Calculations on antifluorite magnesium germanide [Fm-3m] with PET-OMAD-S (machine-learned potential) yield a B_0 of 49 GPa. As measured, it has a bulk modulus of 54.6 GPa (Voigt average from measured stiffnesses).

With DFT-PBEsol, we obtain for InAlP2 [P-4m2] (+2.4% biaxial strain in the (100) plane) a B_0 of 66 GPa.

With PET-OMAD-S (machine-learned potential), we obtain for CaNi2Ge2 [I4/mmm] a B_0 of 93 GPa.

Calculations on HfSiC2 [P-4m2] with DFT-PBEsol yield a B_0 of 176 GPa.

With PET-OMAD-S (machine-learned potential), we obtain for Ta2MoB6 [R-3m] a B_0 of 269 GPa.

With DFT-PBEsol, we obtain for alpha-lithium gallate a B_0 of 134 GPa.

With DFT-PBEsol, we obtain for wurtzite zinc sulphide (+0.5% uniaxial strain along [0001]) a B_0 of 79 GPa. In experiments on unstrained ZnS (P63mc), the bulk modulus is 76 GPa (single crystal).

With DFT-PBEsol, we obtain for CsRbO6Br2 [R3m] a B_0 of 18 GPa.

With MACE-MPA-0 (machine-learned potential), we obtain for FeAg3 [Pm-3m] (remark: not the ground state) a B_0 of 95 GPa.

With DFT-PBEsol, we obtain for TiMoN2 [P-6m2] a B_0 of 330 GPa.

Calculations on Be2SeS [P-4m2] with DFT-PBEsol yield a B_0 of 87 GPa.

With DFT-PBEsol, we obtain for TiHfCN [P4/mmm] a B_0 of 272 GPa.